First-principles data

r²SCAN predicts that cubic K2BiRuO6 [No. 225] (on the lattice of K2NbRuO6) has a mean distance to the closest neighbouring atom of 2.089 angstrom and an average Bi-site bond length (6 nearest neighbors) of 2.033 angstrom.

r²SCAN predicts that monoclinic Co2Ag3Al2 [No. 12] (-0.8% biaxial strain in the (001) plane) has a mean density of states in a window of roughly ±0.2 eV centred on EF of 0.539 states/eV per atom, an E(ε) − E(0) of 0.627 meV/atom and a mean in-plane stress (negative in compression) of -0.892 GPa.

r²SCAN predicts that monoclinic Ba2LaIrO6 [No. 12] has a mean density of states in a window of roughly ±0.2 eV centred on EF of 0.355 states/eV per atom, a degree of spin polarisation around EF of -100 % and a highest spin magnetic moment among all atomic sites of 1.201 μB.

GGA-PBEsol gives rhombohedral K5AuP2 [No. 166] (remark: without LO-TO splitting) an ω_max(Γ) of 309 cm-1.

r²SCAN predicts that rhombohedral InGa3Al3As7 [No. 160] has a hole effective mass (harmonic mean over directions) of 0.240 m_e.

GGA-PBEsol predicts that tetragonal K2CAs2 [No. 139] has a ΔEf of 0.20 eV per atom.

HSE06 gives PbOsF6 [R-3] a highest spin magnetic moment among all atomic sites of 1.241 μB.

HSE06+D3 gives CdI2-type NiO2 (+1.12% shear strain between [11-20] and [1-100]) (remark: doubtful) a CBM effective mass of 0.85 m_e.

Experiment gives SnSe (B29, Pnma) a band gap of 0.88 eV. HISS+SOC gives monoclinic SnSe [No. 11] a calculated band gap of 1.03 eV.

PET-MAD-S 1.6 (machine-learned potential) predicts that BaZnGa2Cd [I-4m2] (remark: without LO-TO splitting) has an ω_max(Γ) of 173 cm-1.

B1WC predicts that trigonal Cs2NaMnH6 [No. 164] (-1.5% biaxial strain in the (0001) plane) has a highest spin magnetic moment among all atomic sites of 2.110 μB.

r2SCAN-L gives tetragonal Fe4Pt4Ni [No. 139] (at 16 GPa) a net magnetic moment μ of 1.47 μB per atom.

HSE06 gives rhombohedral MgAlInSiO6 [No. 146] a calculated lowest direct bandgap of 5.603 eV and a hole effective mass (harmonic mean over directions) of 1.995 m_e.

PET-OMat-S (machine-learned potential) gives orthorhombic Sc3Zn4Si4 [No. 71] a bulk modulus K of 89 GPa.

Measurements on Ni0.5Pt0.5 (alloy, Fm-3m) at ambient pressure find a saturation moment per atom of 0.22 μB (average moment per atom). PBEsol+SOC gives orthorhombic NiPt [No. 51] (at 9 GPa) a net magnetic moment μ of 0.40 μB per atom.

r²SCAN predicts that monoclinic Ag2ZnSiSe2Te2 [No. 5] (+2% uniaxial strain along [100]) has a maximum distance from Ag to its first-shell neighbors of 2.772 angstrom and a mean ε_trans of -0.763 %.

GGA-PBEsol gives monoclinic BiTeSe3 [No. 11] a mean density of states in a window of roughly ±0.2 eV centred on EF of 0.356 states/eV per atom.

r²SCAN gives Zr2WTi2C5 [R-3m] an a of 3.172 angstrom, a c-axis lattice parameter of 77.75 angstrom, a density of 7.678 g/cm³ and a mean distance to the closest neighbouring atom of 2.219 angstrom.

HSE06 predicts that tetragonal MgTaCo6 [No. 123] has a net magnetic moment μ of 0.93 μB per atom.

GGA-PBEsol predicts that Sr2ScAuO6 [Fm-3m] has a volume per atom of 12.7 Å^3/atom.

r²SCAN gives NiCu6 [R-3m] a calculated band gap of 0.00 eV.

r2SCAN+rVV10 predicts that monoclinic SnZnSeTe [No. 11] has a CBM effective mass of 0.30 m_e.

SevenNet-0 (machine-learned potential) gives orthorhombic LiAgIn2Se4 [No. 42] a ΔE relative to the I-4 configuration of -0.049 meV/atom.

r²SCAN predicts that tetragonal V3Ni4 [No. 139] has a density of 7.920 g/cm³, a mean distance to the closest neighbouring atom of 2.436 angstrom, an a of 2.965 angstrom, a c-axis lattice parameter of 18.50 angstrom and a d_avg (V site to first-shell neighbours) of 2.623 angstrom.

WC gives orthorhombic YPd2Zn [No. 51] a mean density of states in a window of roughly ±0.2 eV centred on EF of 0.502 states/eV per atom.

r²SCAN predicts that L12 TiPt3 [No. 221] (+0.5% uniaxial strain along [001]) has a mean Fermi velocity ⟨vF⟩ of 2.660 10⁵ m/s, an E(ε) − E(0) of 0.238 meV/atom and a uniaxial stress (tension positive) of 1.104 GPa.

HISS predicts that tetragonal Fe2WCSn [No. 123] (-1% biaxial strain in the (001) plane) has a net magnetic moment μ of 0.83 μB per atom.

PET-MAD-S 1.6 (machine-learned potential) predicts that Rh7Ag [Fm-3m] (+1.2% biaxial strain in the (001) plane) has an E(ε) − E(0) of 3.956 meV/atom and a mean in-plane stress (negative in compression) of 3.723 GPa.

HSE06 gives monoclinic K3Ag2AuAs2 [No. 12] a volume per atom of 28.4 Å^3/atom.

rev-vdW-DF2 predicts that tetragonal Co4Pd [No. 139] has a mean density of states in a window of roughly ±0.2 eV centred on EF of 1.095 states/eV per atom, a degree of spin polarisation around EF of -70.22 % and a highest spin magnetic moment among all atomic sites of 1.706 μB.

GGA-PBEsol gives trigonal YbGa2P2 [No. 164] a volume per atom of 18.8 Å^3/atom.

r²SCAN predicts that monoclinic Cr2Fe5Pd3 [No. 10] has a calculated band gap of 0.00 eV.